[PBEsol] CuAl2Ru2 (P4/m), (1,1) superlattice: heat of formation = -0.39 eV/atom
[PBE0@PBE] HfSSe, two-dimensional crystal, parallel bilayer, Se-on-S stacking (remark: doubtful): EA = 4.32 eV
[PET-MAD-S 1.6 (machine-learned potential)] AgCu2I2Br2 (P-42m), (2,2) superlattice: elastic stiffness c44 = 7.42 GPa, ν (Hill average) = 0.360, longitudinal sound speed in the polycrystalline material = 2.388 km/s, transverse acoustic velocity vT in polycrystalline form = 1.116 km/s, elastic Debye temperature θD = 120.9 K
[r2SCAN] NaAgCu2Zr2S6 (C2/m), (2,2) superlattice (remark: doubtful): me* = 0.65 m₀
[MS-B86bl] chalcopyrite CuInSe2 (I-42d) (remark: doubtful: it includes the strain energy of another functional's geometry): heat of formation = -0.37 eV/atom [lab value: formation enthalpy -200 kJ/mol]
[PBEsol] CdHgC2N4 (P-3m1), (3,3) superlattice: harmonic mean of the directional hole effective masses = 1.459 m₀
[HSEsol] TaTe2 (P-6m2): calculated band gap Eg = 0.00 eV [lab value: TaTe2 (C2/m): band gap 0 eV (metallic, no gap)]
[MACE-MPA-0 (machine-learned potential)] MnCoZn2 (P4/mmm): elastic stiffness c44 = 89.61 GPa, ν (Hill average) = 0.334
[r2SCAN] TaNbN2 (Pmm2), (2,2) superlattice: theoretical density = 10.96 g/cm3, mean distance to the closest neighbouring atom = 2.082 angstrom, lattice parameter a = 2.912 angstrom, unit-cell parameter b = 9.033 angstrom, unit-cell edge length c = 10.44 angstrom, average bond length from Ta to its 3 closest atoms = 2.122 angstrom
[PBEsol] BaSrIn2Sn2H2 (Pm), (1,1) superlattice: average volume per atom = 24.6 Å^3/atom
[HSE06] Ni4Au (Immm): calculated band gap Eg = 0.00 eV
[TM] V6RhGa (Pm-3): heat of formation = -0.30 eV/atom
[LAK] inverse Heusler Fe2CoGa: calculated band gap Eg = 0.00 eV
[B1WC] zincblende ScN: calculated band gap Eg = 3.62 eV [lab value: ScN (Fm-3m): band gap 0.9 eV]
[HISS+SOC] ScSF (P4/nmm): calculated band gap Eg = 2.08 eV
[PBEsol] BaSrPb2Br2 (R-3m), (2,2) superlattice: theoretical density = 6.342 g/cm3, mean distance to the closest neighbouring atom = 3.117 angstrom, lattice parameter a = 4.917 angstrom, unit-cell edge length c = 59.97 angstrom, average bond length from Ba to its 7 closest atoms = 3.372 angstrom, average bond length from Sr to its 7 closest atoms = 3.264 angstrom
[r2SCAN] CsSbS2 (R3m): heat of formation = -0.76 eV/atom
[RPA@r²SCAN] Mg2RuCu (P4/mmm): heat of formation = -0.02 eV/atom
[r2SCAN] K2FeRuO6 (Fm-3m), (1,1) superlattice (remark: doubtful): theoretical density = 4.637 g/cm3, mean distance to the closest neighbouring atom = 2.073 angstrom, lattice parameter a = 7.799 angstrom, average bond length from Ru to its 6 closest atoms = 1.886 angstrom, average bond length from Fe to its 6 closest atoms = 2.013 angstrom
[HISS] Sc6Ru4FeCo (P4/mmm), (1,1) superlattice (remark: doubtful): density of states N(E) averaged over approximately EF ± 0.4 eV = 0.344 states/eV per atom
[PBEsol] W4BC (P2/c), 1 + 1 superlattice: heat of formation = -0.11 eV/atom
[HSE06] Ca4Mg3Cd (Im-3m): calculated band gap Eg = 0.00 eV
[MS-PBEl] FeB-type ZrSi: density of states N(E) averaged over approximately EF ± 0.4 eV = 0.301 states/eV per atom
[Stillinger-Weber (force field)] wurtzite CdSe (P63mc): elastic stiffness c44 = 28.93 GPa, ν (Hill average) = 0.255, longitudinal sound speed in the polycrystalline material = 4.073 km/s, transverse acoustic velocity vT in polycrystalline form = 2.335 km/s, elastic Debye temperature θD = 255.3 K [lab value: C44 13 GPa, Poisson's ratio 0.37, longitudinal speed of sound 3.57 km/s (single crystal, low temperature, resonant Brillouin scattering), transverse speed of sound 1.59 km/s, Debye temperature 181 K]
[TPSS] GaAlSeS (P3m1) (remark: doubtful: it includes the strain energy of another functional's geometry): heat of formation = -0.74 eV/atom
[MACE-MPA-0 (machine-learned potential)] NaLiCa2Cl6 (R3), (1,1) superlattice: Voigt–Reuss–Hill shear modulus = 11.58 GPa, polycrystalline Young's modulus (Hill) = 29.97 GPa, highest phonon frequency at q = 0 for the cell used in the calculation = 241.4 cm⁻¹, ν (Hill average) = 0.294, longitudinal sound speed in the polycrystalline material = 4.358 km/s, transverse acoustic velocity vT in polycrystalline form = 2.353 km/s
[GW (G₀W₀@HSE06)] A-type Y2O3: calculated band gap Eg = 6.45 eV [lab value: Y2O3 (cubic, Ia-3): band gap 5.6 eV]
[HSE06] Ca2Pb4Te3Se3 (Pmmm), (1,1) superlattice: calculated band gap Eg = 1.33 eV
[r²SCAN-L] Zr6PtPd (Pm-3) (remark: doubtful: it includes the strain energy of another functional's geometry): heat of formation = -0.40 eV/atom
[r2SCAN] Pd2NiPtSi2 (P21/m), (4,4) superlattice: heat of formation = -0.65 eV/atom
[v2-sregTM] Hf2Ti2In (Pmmn), 2 + 2 superlattice: density of states N(E) averaged over approximately EF ± 0.4 eV = 1.133 states/eV per atom
[PBEsol] SmInTeSe (R3m), (1,1) superlattice: density of states N(E) averaged over approximately EF ± 0.4 eV = 2.244 states/eV per atom, spin polarization ratio near the Fermi energy = 81.35 %, max. atomic spin moment ms = 5.359 Bohr magnetons